Mn3Ge (P63/mmc) by SCAN → electronic density of states near the Fermi level (within about 0.4 eV) 0.752 states/eV per atom, spin polarisation in the vicinity of the Fermi level -8.66 %, maximum local spin moment 1.713 μB [experiment: ordered moment = 2.5 μB (for Mn, roughly, at 100 K, by neutron diffraction, on a powder)]
intermetallic NiFe, (101)-oriented film, ~10 Å slab cut parallel to the {111} planes of the cubic parent structure by DFT-PBE → work function Φ 4.94 eV
niobium carbide NbC (F-43m), (110) surface, d_slab = 5.1 Å by DFT-PBEsol → average nearest-neighbor distance 2.025 Å, film thickness (nucleus to nucleus) 3.545 Å, shortest interatomic distance 2.008 Å
ScGeSbTe4 (R3m) by rev-vdW-DF2 → electronic density of states near the Fermi level (within about 0.4 eV) 0.154 states/eV per atom
yttrium zirconium chloride YZrCl2, neutral yttrium-on-zirconium antisite in a sheet, simulation box of 36 atoms by DFT-r2SCAN (remark: doubtful) → work function Φ 4.95 eV
ordered Mg2Si0.5Ge0.5 (P4/mmm), (101) surface, d_slab = 7.2 Å by DFT (LDA) → surface energy 0.70 J m-2
CdMnSSe (R3m), (11-20) surface, d_slab = 5.7 Å by DFT (LDA) (remark: not the ground state; doubtful: it includes the strain energy of another functional's geometry) → surface energy 0.83 J m-2
Hg2Zn2Se2TeS (R3m) by DFT-PBE (remark: doubtful: the cell and its end members may not have kept one structure) → mixing energy relative to HgZnSeTe and HgZnSeS in the R3m structure 17.18 meV atom⁻¹
molybdenum selenide MoSe2, neutral missing selenium atom in a sheet, 36-site supercell, μ_Se at the Se-rich limit by DFT (LDA) (remark: doubtful: it includes the strain energy of another functional's geometry) → ΔE_f 2.89 eV
titanium molybdenum carbide TiMoC (P3m1) by optB86b-vdW → electronic density of states near the Fermi level (within about 0.2 eV) 0.635 states/eV per atom, mean Fermi speed 2.080 10⁵ m/s
Mn2PAs (Pmc21), (010) surface, 17.7 Å film by DFT-PBEsol → electronic density of states near the Fermi level (within about 0.2 eV) 0.584 states/eV per atom, spin polarisation in the vicinity of the Fermi level -19.30 %, maximum local spin moment 2.687 μB
titanium tin sulfide TiSnS4 (Imma), (110) surface, d_slab = 7.6 Å by DFT-PBEsol → calculated VBM–CBM gap 0.51 eV
In2AlAs2Sb (P3m1), (11-20) surface, d_slab = 8.7 Å by PBE+D3(BJ) → ionization potential (IP) 4.91 eV
lithium magnesium nitride LiMgN, (101)-oriented film, thickness of about 12 Å, with substitution of the outermost Li by Ag by DFT-PBE → CBM depth below vacuum 2.96 eV
lithium copper oxide LiCuO2 (C2/m), (100) surface, d_slab = 10.0 Å by DFT-PBEsol → surface energy 0.25 J m-2
Ga4SbAs3 (P-43m) by DFT (LDA) → Vickers hardness H_V from an empirical formula 6.071 GPa, longitudinal wave speed c_L in a polycrystal 4.674 km s⁻¹, transverse acoustic velocity v_T in polycrystalline form 2.702 km s⁻¹, elastic-constant Debye temperature T_D 311.4 K